PET-MAD-S 1.6 (machine-learned potential) predicts that LaYTl₂Te₂S₂ in P2/m has a formation energy per atom of -1.5 eV per atom.
HSE06 gives the Co-V compound CoV in Pm3̄m a DOS within ~0.4 eV of EF of 0.258 states/eV per atom, an electron spin polarization in an energy window around EF of 61.99 % and a largest local spin magnetic moment μ_spin of 1.852 μB.
PBEsol gives ZrTiMo₂Si₄ (zirconium titanium molybdenum silicide) in Pm a θD from the mean sound velocity of 531.8 K.
Experiment gives CdS (F-43m) a highest zone-centre phonon of 246 cm⁻¹ (film, 4.1 nm, 100 K, in situ resonant Raman). PBEsol gives wurtzite CdS in P63mc (-1.5% uniaxial strain along [1-100]) (remark: without LO-TO splitting) a maximum zone-center phonon frequency (no LO-TO splitting) of 299 cm^-1.
HSEsol predicts that the Mo-Rh-Ag compound MoRhAg in Imm2 has a calculated energy gap of 0.0 eV.
r2SCAN gives NaAg₃ZrSe₄ (sodium silver zirconium selenide) in P4̄3m (under biaxial strain of +2% in the (111) plane) an energy relative to the unstrained structure of 2.311 meV per atom and an avg. in-plane stress (+ = tension) of 0.672 GPa.
PBEsol gives Sr₂BaPbS₄ (strontium barium lead sulfide) in P2/m (remark: without LO-TO splitting) a maximum zone-center phonon frequency (no LO-TO splitting) of 248 cm^-1.
r2SCAN+D3(BJ) predicts that discandium carbide in P3̄m1 has a wavenumber of the lowest-lying optical phonon at the Brillouin zone centre (negative if imaginary) of 206.6 cm^-1.
PBEsol gives GaZrCN in R3m an average electron effective mass of 0.38 m₀.
WC gives LaLuO3 in P-6m2 an average electron effective mass of 0.51 m₀.
As measured, unstrained Cu2O (cuprite, Pn-3m) has a band gap of 2.1 eV. B3LYP gives cuprite (red copper oxide) (under uniaxial strain of +1.5% in the [110] direction) a calculated energy gap of 2.5 eV.
HSE06 gives the Y-Rh-Cu-Zn compound YRhCuZn in F4̄3m (keeping the YRhPdZn lattice) a DOS within ~0.2 eV of EF of 0.459 states/eV per atom and a Fermi-surface average of vF of 6.605 10⁵ m/s.